DFT results

Task: estimate the HSE06 result for orthorhombic FeSi2 (iron disilicide) [#64].
Answer: Debye temperature 779 K
When FeSi2 (Cmce) is measured, the Debye temperature is 613 K (calorimetric).

Q: What does RPBE give for cubic Cd2Re2O7 [#227]?
A: The volume is 13 Å³/atom.
When it is measured, the volume is 12.13 Å³/atom (diffraction).